Within PBE, ordered Ba0.5Ca0.5F2 (R-3m) (+0.75% biaxial strain in the (11-20) plane) is found to have a calculated E_g of 6.17 eV.

Within PBEsol, an ultrathin sheet of TiSSe (on the lattice of ZrSSe) is found to have a calculated E_g of 0.38 eV.

Within r²SCAN, GeO2 (P6422) (on the lattice of TiO2) is found to have a calculated E_g of 1.99 eV. In the lab, unstrained GeO2 (rutile, P42/mnm) shows a band gap of 4.68 eV (10 K, optical absorption).

Within r²SCAN, Cu2TiSc (P4/mmm) (-1.2% biaxial strain in the (001) plane) is found to have a calculated E_g of 0.00 eV.